How well do first-principles methods describe C2H9ClFeN3O3S (P-1)?

Volume
- measured: 11.19 Å³/atom (153 K, diffraction)
- calculated, r2SCAN+rVV10: 10.57 Å³/atom